Calculated properties

ordered W0.5Mo0.5 (Cmmm, #65), (100)-oriented surface, film 7.9 angstroms in thickness; DFT-PBE; surface energy per unit area: 3.68 J/m^2
MoSTe (R3m, #160); r2SCAN+D3(BJ); cell volume per atom: 21.1 Å^3/atom
EuPd2Si2 (I4/mmm, #139); PW91; calculated Eg: 0.00 eV
CsAuICl2 (Fmmm, #69); DFT-PBEsol; ρ: 5.220 g cm⁻³; average distance from each atom to its closest neighbor: 2.732 Å; a: 10.98 Å; lattice parameter b: 11.00 Å; lattice parameter c: 11.12 Å; average distance from Cl to the nearest atom: 2.332 Å
M'-type yttrium tantalate, point defect Ta_Y[0], 24-atom host supercell; DFT-PBE; mean outward NN displacement Δr around the defect: -0.046 Å; greatest distance moved by any host atom: 0.343 Å
rock-salt ScN (Fm-3m); DFT-HSE06; calculated Eg: 0.86 eV [experiment: band gap 1.2 eV (rock salt, ARPES)]
MgZnSiGeO6 (R3, #146); DFT-PBE; formation energy from the elements: -2.13 eV atom⁻¹
WN (P63mc), (10-10) surface, 5.1 Å film; DFT-PBE (remark: doubtful); average DOS within approximately ±0.4 eV of the Fermi level: 0.803 states/eV per atom
TiVO4 (Pc), neutral Ti vacancy, 36-atom cell, from the pure elements; DFT-PBE (remark: doubtful); defect formation enthalpy ΔHf: 6.13 eV
ordered WS0.5Se1.5 (P3m1, #156), point defect Se_W[0] (next to 6 Se), 24-atom host supercell; PBE+D3(BJ); mean outward NN displacement Δr around the defect: 0.083 Å; greatest distance moved by any host atom: 0.164 Å
ordered Ge0.625Si0.375 (R3m, #160); DFT-PBEsol; a: 3.954 Å; lattice parameter c: 38.65 Å
CdHgSeTe (R3m), (11-20) surface, 4.5 Å film; DFT-r2SCAN; valence band maximum below the vacuum level: 5.54 eV
CaF2-type cobalt disilicide, (110)-oriented surface, film 11.4 angstroms in thickness; DFT-PBE; average DOS within approximately ±0.2 eV of the Fermi level: 0.477 states/eV per atom
TiNb2MoN4 (P-6m2, #187), point defect V_N[0] (next to 3 Mo and 3 Nb), 32-atom host supercell; DFT-PBE; average DOS within approximately ±0.4 eV of the Fermi level: 0.541 states/eV per atom; spin polarization around the Fermi energy: -2.99 %; max. atomic spin moment ms: 0.160 μ_B
ThCr2Si2-type BaPd2As2; DFT-PBE; average DOS within approximately ±0.2 eV of the Fermi level: 0.426 states/eV per atom
HfTi2TaSi8 (Pm), neutral Hf-on-Ti antisite (site 2 of 2), 24-atom cell, from the pure elements; SevenNet-l3i5 (machine-learned potential); defect formation enthalpy ΔHf: 0.03 eV
Bi2SSeTe (R3m, #160); DFT (LDA); Voigt–Reuss–Hill shear modulus: 26.60 GPa; VRH Young's modulus: 66.41 GPa; elastic stiffness constant C11: 97.01 GPa; elastic stiffness constant C12: 26.34 GPa; elastic stiffness constant C13: 28.86 GPa
In3Ga4AlP8 (Pm), neutral In-on-Ga antisite (site 2 of 4), 32-atom cell; DFT-PBE; mean outward NN displacement Δr around the defect: 0.118 Å; greatest distance moved by any host atom: 0.131 Å
B1 indium nitride, (001)-oriented surface, film 11.6 angstroms in thickness; DFT-PBEsol (remark: doubtful); average DOS within approximately ±0.2 eV of the Fermi level: 0.074 states/eV per atom
Al7GaP4As4 (Pmm2, #25); DFT-PBE; a: 7.949 Å; lattice parameter b: 7.950 Å; lattice parameter c: 5.614 Å
wurtzite indium antimonide, (10-10)-oriented surface, film 8.0 angstroms in thickness; DFT-PBEsol; electron affinity: 3.94 eV [experiment: InSb (F-43m): electron affinity 4.72 eV]
LaI (P63/mmc); DFT-PBE; a: 3.977 Å; lattice parameter c: 9.711 Å; ρ: 6.637 g cm⁻³; average distance from each atom to its closest neighbor: 3.342 Å; separation of the closest pair of atoms: 3.342 Å [experiment: a = 3.929, c = 9.712 Å (diffraction)]
ordered Cd0.25Zn0.75Se (P-43m, #215), point defect In_Cd, 1 of 4 replaced; RPBE (remark: doubtful: it includes the strain energy of another functional's geometry); energy of substitution: 0.96 eV
Mn2Fe3Pt3Ni4 (Pm, #6); PET-OMat-S (machine-learned potential); polycrystalline transverse sound velocity: 3.066 km/s; Debye temperature from elastic constants: 448.2 K
TiCoNi2Al2 (Amm2, #38), (010)-oriented surface, film 6.2 angstroms in thickness; DFT-PBEsol; average DOS within approximately ±0.2 eV of the Fermi level: 0.676 states/eV per atom
SiH (P-3m1); r2SCAN+D3(BJ) (remark: doubtful); lattice parameter c: 4.942 Å [experiment: a = 3.83, c = 5.4 Å (diffraction)]
Mo3B2 (P4/mbm, #127), point defect B_i[0], 30-atom host supercell, B-rich regime; DFT-PBE; defect formation enthalpy ΔHf: 2.82 eV
PdNiGeSi (Pmn21, #31), (100)-oriented surface, film 5.0 angstroms in thickness; DFT-PBE; average distance from each atom to its closest neighbor: 2.341 Å; geometric slab thickness excluding atomic radii: 3.366 Å; separation of the closest pair of atoms: 2.258 Å
MnCoBi4 (P2/m, #10); SevenNet-l3i5 (machine-learned potential) (remark: doubtful: it relaxed to a cell whose proportions differ from the given one's by over 8%); formation energy from the elements: 0.12 eV atom⁻¹
Co2HfSi2 (I4/mmm, #139), (100)-oriented surface, film 5.5 angstroms in thickness; MACE-MPA-0 (machine-learned potential); surface energy per unit area: 2.42 J/m^2
Ru (Fm-3m), (001) surface, 9.4 Å film; DFT-PBE; surface energy per unit area: 3.08 J/m^2
double perovskite LiBa2ReO6; DFT-PBEsol; highest phonon frequency at q = 0 for the cell used in the calculation: 795.6 cm-1